Simulation summary

SnSi3 (C2/m) / MACE-MPA-0 (machine-learned potential) / V/N 24 Å^3/atom
InGaAlAs3 (P3m1) / PBEsol / V/N 25 Å^3/atom
FeCoB2 (Pmc21) / PBE / V/N 8 Å^3/atom
rock-salt ZrN (Fm-3m) / PET-OMAD-S (machine-learned potential) / V/N 12 Å^3/atom; vs observed: volume = 11.99 Å³/atom (diffraction)
Ta3CN2 (Amm2) / PBE / V/N 12 Å^3/atom
CoIrGa6 (Pmn21) / MACE-MPA-0 (machine-learned potential) / V/N 17 Å^3/atom
YScIn2N4 (Pmm2) / PET-OMat-S+D3(BJ) (machine-learned potential) / V/N 13 Å^3/atom
Ga3Al2As3P2 (Cm) / PBE+D3(BJ) / V/N 22 Å^3/atom
Ga2PSb (P3m1) / MACE-MPA-0 (machine-learned potential) / V/N 26 Å^3/atom
In2PN (P-4m2) / r2SCAN+D4 / V/N 20 Å^3/atom
epsilon-FeSi (P213) / r²SCAN / V/N 11 Å^3/atom
alpha-SnO (P4/nmm) / LDA / V/N 17 Å^3/atom; vs observed: volume = 18.13 Å³/atom (296 K, diffraction)
ZrHf2GeO8 (Pmm2) / MACE-MPA-0 (machine-learned potential) / V/N 20 Å^3/atom
TiBiRu2O6 (R3) / r²SCAN / V/N 12 Å^3/atom
GaAlPSb (R3m) / r²SCAN / V/N 25 Å^3/atom
GaAlO3 (R3m) / SevenNet-0+D3(BJ) (machine-learned potential) (remark: doubtful: it relaxed to a cell whose proportions differ from the given one's by over 8%) / V/N 10 Å^3/atom
CaMgC4 (Cm) / PBE / V/N 14 Å^3/atom
monoclinic wolframite ScNbO4 / RPBE / V/N 12 Å^3/atom
Mg2Zn2SiGeS8 (C2/m) / LDA / V/N 19 Å^3/atom
NiCu2Al4 (R3m) / MACE-MPA-0 (machine-learned potential) / V/N 14 Å^3/atom
AuCu2Sn3 (C2/m) / PBEsol / V/N 20 Å^3/atom
ZrTiGe2Si2 (F222) / PBEsol / V/N 16 Å^3/atom
Al3BiAsSb (P3m1) / PET-OMat-S (machine-learned potential) / V/N 29 Å^3/atom
Hf3ZrO8 (P-42m) / PBEsol / V/N 11 Å^3/atom